Simulation summary

HISS gives NaICl in No. 1 (remark: without LO-TO splitting) a maximum zone-center phonon frequency (no LO-TO splitting) of 324 cm^-1.

PET-MAD-S 1.6 (machine-learned potential) gives K2GaF5 in No. 123 (remark: without LO-TO splitting) a maximum zone-center phonon frequency (no LO-TO splitting) of 548 cm^-1.

PBEsol gives BaNi3Ag2 in No. 191 (remark: without LO-TO splitting) a maximum zone-center phonon frequency (no LO-TO splitting) of 247 cm^-1.

MACE-MPA-0 (machine-learned potential) predicts that TiAgB in Cmcm (-1.2% biaxial strain in the (100) plane) (remark: without LO-TO splitting) has a maximum zone-center phonon frequency (no LO-TO splitting) of 805 cm^-1.

PBEsol gives SnSi3 in No. 44 (-1.6% uniaxial strain along [001]) (remark: without LO-TO splitting) a maximum zone-center phonon frequency (no LO-TO splitting) of 465 cm^-1.

MACE-MPA-0 (machine-learned potential) gives BaMg2Au in No. 63 (remark: without LO-TO splitting) a maximum zone-center phonon frequency (no LO-TO splitting) of 226 cm^-1.

LDA predicts that tin telluride (SnTe) in No. 186 (remark: without LO-TO splitting) has a maximum zone-center phonon frequency (no LO-TO splitting) of 173 cm^-1.

r2SCAN gives GaAl3P2Bi2 in No. 160 (+1.5% biaxial strain in the (0001) plane) (remark: without LO-TO splitting) a maximum zone-center phonon frequency (no LO-TO splitting) of 425 cm^-1.

PET-OMAD-S (machine-learned potential) predicts that CdZn3S3Te in No. 8 (remark: without LO-TO splitting) has a maximum zone-center phonon frequency (no LO-TO splitting) of 305 cm^-1.

r²SCAN+D4 predicts that 8H-SiC in P63mc (at 6 GPa) (remark: without LO-TO splitting) has a maximum zone-center phonon frequency (no LO-TO splitting) of 997 cm^-1. Experiment gives SiC (3-layer polytype, F-43m) at ambient pressure a highest zone-centre phonon of 795 cm⁻¹ (Raman).

r2SCAN predicts that Be2Zn5S5Te2 in R3m (remark: without LO-TO splitting) has a maximum zone-center phonon frequency (no LO-TO splitting) of 613 cm^-1.

HSE06 predicts that SrPdAl3 in No. 107 (remark: without LO-TO splitting) has a maximum zone-center phonon frequency (no LO-TO splitting) of 287 cm^-1.

r²SCAN+D3(BJ) gives SiSSe in No. 46 (at 2 GPa) (remark: without LO-TO splitting) a maximum zone-center phonon frequency (no LO-TO splitting) of 595 cm^-1.

LDA gives w-BN in P63mc (+3.38% shear strain between [1-100] and [11-20]) (remark: without LO-TO splitting) a maximum zone-center phonon frequency (no LO-TO splitting) of 1138 cm^-1. Experimentally, unstrained BN (hexagonal, P63/mmc) has a highest zone-centre phonon of 1370 cm⁻¹ (Lorentz oscillator parameters from literature infrared data).

PBEsol gives Y2PdAg in P4/mmm (+2% biaxial strain in the (110) plane) (remark: without LO-TO splitting) a maximum zone-center phonon frequency (no LO-TO splitting) of 166 cm^-1.

r²SCAN+D3(BJ)-ATM gives YBiO4 in No. 141 (remark: without LO-TO splitting) a maximum zone-center phonon frequency (no LO-TO splitting) of 722 cm^-1.

SG4 gives magnesium nitride (Mg3N2) in No. 194 (-2.25% biaxial strain in the (0001) plane) (remark: without LO-TO splitting) a maximum zone-center phonon frequency (no LO-TO splitting) of 702 cm^-1.

r2SCAN gives Al4AsSb3 in P-4m2 (remark: without LO-TO splitting) a maximum zone-center phonon frequency (no LO-TO splitting) of 354 cm^-1.

PBEsol gives palladium diselenide (PdSe2) in No. 14 (at 3 GPa) (remark: without LO-TO splitting) a maximum zone-center phonon frequency (no LO-TO splitting) of 229 cm^-1. Experimentally, PdSe2 (orthorhombic puckered pentagonal layered, Pbca) at ambient pressure has a highest zone-centre phonon of 271.5 cm⁻¹ (300 K, Raman).

EAM (force field) gives FePd7 in No. 225 (remark: without LO-TO splitting) a maximum zone-center phonon frequency (no LO-TO splitting) of 228 cm^-1.

PBEsol+D3(BJ) gives RbLi2Sb in No. 166 (remark: without LO-TO splitting) a maximum zone-center phonon frequency (no LO-TO splitting) of 404 cm^-1.

r2SCAN gives Rb2TlGaSe6 in No. 8 (remark: without LO-TO splitting) a maximum zone-center phonon frequency (no LO-TO splitting) of 174 cm^-1.

PBEsol predicts that BaMgHfSe4 in No. 125 (remark: without LO-TO splitting) has a maximum zone-center phonon frequency (no LO-TO splitting) of 318 cm^-1.

PBEsol predicts that Al2BAs3 in No. 156 (at 3 GPa) (remark: without LO-TO splitting) has a maximum zone-center phonon frequency (no LO-TO splitting) of 643 cm^-1.